First-principles data

Task: estimate the r2SCAN+D3(BJ) result for AgInP₂Se₆ (P3̄1c, #163).
Answer: lattice constant a 6.489 Å and lattice constant c 13.39 Å
Experiment gives it a = 6.483, c = 13.33 Å (powder, X-ray diffraction).

Q: What does rev-vdW-DF2 give for a neutral Ba vacancy in BaPt2Sb2 (C2/m) (40-atom cell)?
A: The density of states within about 0.4 eV of the Fermi level is 0.512 states/eV per atom.

Task: estimate the vdW-DF2 result for a (110) film of MgAuSb (about 11 Å thick (on the ordered crystal's own axes), with Sn for the outermost Mg) (remark: doubtful).
Answer: work function 4.26 eV

Task: estimate the PBEsol result for Ca₂AgZn₄Ge₃ (P4̄m2, #115).
Answer: density of states within about 0.4 eV of the Fermi level 0.260 states/eV per atom

Task: estimate the r2SCAN result for the (112̄0) facet of RbLi₂AcBi₂ (P3̄m1, #164) (4.9 Å film).
Answer: electron affinity 2.25 eV

Q: What does HSE06 give for the (100) facet of La₂Ir₂Ni (Immm, #71) (6.4 Å film)?
A: The work function is 2.88 eV.

Q: What does MACE-MPA-0 (machine-learned potential) give for Li₂GeZrSe₄ (P2/m, #10)?
A: The formation energy is -1.04 eV/atom.

Task: estimate the PBEsol result for Zr₂PdAl (P4/mmm, #123).
Answer: density of states within about 0.4 eV of the Fermi level 0.738 states/eV per atom

Q: What does PBEsol give for TiNi₅Cu₂ (I4/mmm, #139)?
A: The computed band gap is 0.00 eV.

Q: What does MACE-MPA-0 (machine-learned potential) give for the (110) facet of Zr₂Ti₂CrN₅ (I4/mmm, #139) (4.4 Å film)?
A: The surface energy is 1.30 J/m2.

Task: estimate the optPBE-vdW result for ordered Cd₀.₈Zn₀.₂Se (R3m, #160).
Answer: hole mass (harmonic mean over directions) 0.160 m_e

Q: What does r2SCAN+rVV10 give for a neutral Y vacancy defect (Vac_Y) in YNi₄Al (Cmmm, #65) (36-atom cell)?
A: The density of states within about 0.4 eV of the Fermi level is 0.723 states/eV per atom.